{"formula": "Sn16O31Te", "sg": "Fmm2, No. 42", "case": "no spin", "xc": "r²SCANh", "average volume per atom [Å³ per atom]": 12}
{"formula": "Sc3As2S", "sg": "Immm", "xc": "GGA-PBEsol", "average volume per atom [Å³ per atom]": 19}
{"formula": "BaO", "sg": "F-43m, No. 216", "xc": "r²SCAN", "net spin moment [μB per atom]": 0.0}
{"formula": "Ag2BaGeS4", "sg": "I222, No. 23", "case": "no spin", "experiment": "Ag2BaGeS4 (I-42m): volume 23.36 Å³/atom (diffraction)", "xc": "r²SCAN", "average volume per atom [Å³ per atom]": 24}
{"formula": "InEr2Te", "sg": "R-3m, No. 166", "xc": "r²SCAN", "shear modulus of elasticity [GPa]": 29, "Young's modulus [GPa]": 75}
{"formula": "Ga3Sc4Si", "sg": "Pmm2, No. 25", "xc": "r²SCAN", "orientationally averaged coefficient of linear thermal expansion αL at room temperature from fully quasiharmonic r²SCAN calculations [×10⁻⁶ K⁻¹]": 11.1, "percentage of the positive CTE contribution offset by negative-Grüneisen modes at room temperature (r2SCAN) [%]": 0.00}
{"formula": "Bi3SbTe6", "sg": "P21/m, No. 11", "case": "H_{i} center", "xc": "r²SCAN+rVV10, against HSE06's band edges", "trap depth of the deepest defect level, relative to the nearest band edge [eV]": 0.08, "donor depth below Ec [eV]": 0.08, "EA − EV [eV]": 0.87, "E_f(H_i⁺, EF = E_VBM) [eV]": 0.71}
{"formula": "Sc4BSe3", "sg": "R-3m, No. 166", "xc": "r²SCAN+rVV10", "average volume per atom [Å³ per atom]": 19}
{"formula": "SmRh", "sg": "Pm-3m", "case": "(211) surface", "xc": "r²SCAN", "specific surface energy [J/m2]": 1.2}
{"formula": "Hg3BeSe4", "sg": "I-42m", "case": "interstitial B", "xc": "r²SCAN+rVV10", "remark": "may include the filling of a band", "binding energy of a single interstitial B atom [eV]": -2.67}
{"formula": "Pb2AlHf5", "sg": "I4/mcm, No. 140", "xc": "r²SCAN", "elongation of the Wulff shape": 1.1, "flatness of the Wulff construction": 1, "percentage area of the main crystallographic form in the equilibrium habit [%]": 25, "mean surface energy of the equilibrium morphology [J/m2]": 1.58, "E_form (5 nm NP) [eV/atom]": 0.003, "sphericity Ψ of the equilibrium particle shape": 0.97}
{"formula": "RuHg7Tl16Te16", "sg": "P1, No. 1", "xc": "r²SCAN+rVV10", "average volume per atom [Å³ per atom]": 33}
{"formula": "W5Li7O16", "sg": "P-1, No. 2", "xc": "r²SCAN+U", "net spin moment [μB per atom]": 0.1}
{"formula": "Cu2PtSc (112)", "sg": "I4/mmm, No. 139", "xc": "RPBE", "RPBE ΔE_ads(*O) [eV]": -1.111, "energy of adsorption of OOH (GGA-RPBE) [eV]": 2.63, "O adsorption energy minus OOH adsorption energy (RPBE) [eV]": -3.75}
{"formula": "CaSiF6 (100)", "sg": "Fm-3m, No. 225", "xc": "r²SCAN", "specific surface energy [J/m2]": 0.4}
{"formula": "B3 BeTe", "case": "Bi_{Te} center", "xc": "the study of a defect (r²SCAN, against HSE06's band edges, with one trapped carrier's self-interaction removed)", "defect formation energy (DFE) with EF at the center of the band gap, under defect-favoring growth conditions [eV]": 1.22}
{"formula": "La8Sr2GeSi5O26", "sg": "P1, No. 1", "xc": "r²SCAN", "net spin moment [μB per atom]": 0.0}
{"formula": "Sr2Co3O8", "sg": "R-3m", "xc": "r²SCAN", "remark": "the magnetic order is undecided", "largest atomic magnetic moment [Bohr magnetons]": 0.78, "magnetization [T]": 0.00, "E(lowest non-FM order) − E(FM) [meV per magnetic atom]": -1}
{"formula": "Mo4AlMg3N8", "sg": "P63/mmc, No. 194", "xc": "r²SCAN", "E_f [eV/atom]": -1.0}
{"formula": "Pt4Co5", "sg": "I4/mmm, No. 139", "xc": "r²SCAN, from the Fermi surface", "direction-averaged plasma frequency [eV]": 5.55}
{"formula": "CrTiVTe4", "sg": "Cm", "xc": "r²SCAN", "ρ [g cm⁻³]": 6.18, "decomposition energy ΔEd (compound minus competing phases) [meV atom⁻¹]": 22, "cohesive energy (E_coh) [eV/atom]": 3.77, "D(EF) [per eV per atom]": 0.24}
{"formula": "AuBiO2", "sg": "Cmcm, No. 63", "xc": "HSE", "average volume per atom [Å³ per atom]": 20}
{"formula": "Li2SnTeO6", "sg": "P-31c", "experiment": "Li2SnTeO6 (Pnn2): band gap 4.0 eV", "xc": "G0W0@r²SCAN", "calculated Eg^G₀W₀ [eV]": 5.54}
{"formula": "SnTi3O8", "sg": "P2, No. 3", "xc": "r²SCAN", "average volume per atom [Å³ per atom]": 11}